Calculated properties

diaspore (HAlO2) (Pnma) by DFT-PBE -> V/N 8 Å3/atom [experiment: volume 7.37 Å³/atom (diffraction)]
zirconium titanium nitride (ZrTiN$_{2}$) (P4/mmm, No. 123), neutral Zr antisite on the Ti site, 32-atom cell by DFT (LDA) -> electronic density of states near the Fermi level (within about 0.4 eV) 0.367 states/eV per atom
intermetallic FeCoNi(100) slab (I4mm, No. 107), 3.7 Å film by DFT (LDA) (remark: doubtful: it includes the strain energy of another functional's geometry) -> surface energy γ 3.3 J/m²
defect stannite ZnGa$_{2}$S$_{4}$(101) slab, 18.6 Å film by DFT-r2SCAN -> surface energy γ 0.6 J/m²
hafnium titanium nitride (HfTi$_{3}$N$_{4}$) (P4/mmm, No. 123) by DFT-PBE -> electronic density of states near the Fermi level (within about 0.4 eV) 0.404 states/eV per atom
zirconium titanium niobium nitride (ZrTiNbN$_{3}$) (I4mm, No. 107), under -1% of biaxial strain in the (001) plane by DFT-PBE -> electronic density of states near the Fermi level (within about 0.4 eV) 0.397 states/eV per atom
rock-salt PbS(001) slab (Fm$\bar{3}$m, No. 225), 14.6 Å film by DFT (LDA) -> electron affinity 3.9 eV [experiment: PbS (Fm-3m): electron affinity 4.6 eV (300 K)]
gallium aluminum phosphide (Ga$_{2}$AlP$_{3}$) (I$\bar{4}$m2, No. 119), (100)-oriented surface, 5.8 Å film by HSE06@PBE -> ionization potential (IP) 6.0 eV
wolframite-type ScTaO4 (P2/c) by WC (remark: doubtful: it includes the strain energy of another functional's geometry) -> enthalpy of formation -3.4 eV/atom
Al$_{3}$PN$_{2}$(110) slab (Cmc2$_{1}$, No. 36), 15.1 Å film by DFT-PBE -> nearest-neighbor distance averaged over all atoms 1.975 angstrom, height difference between the highest and lowest nuclei in the film 14.23 angstrom, smallest interatomic separation 1.807 angstrom
intermetallic IrCo$_{2}$Ni$_{3}$Al$_{6}$ (I4/mmm, No. 139), neutral Al antisite on the Ni site (14-fold site), 24-atom cell by RPBE -> electronic density of states near the Fermi level (within about 0.4 eV) 0.493 states/eV per atom, near-E$_{F}$ spin polarization -10.74 %
intermetallic TaMo$_{3}$ (Fm$\bar{3}$m, No. 225) by DFT-PBE -> theoretical density 11.94 g cm⁻³, nearest-neighbor distance averaged over all atoms 2.766 angstrom, lattice parameter a 6.389 angstrom, average distance between Mo and its 8 nearest neighbours 2.766 angstrom, average distance between Ta and its 8 nearest neighbours 2.766 angstrom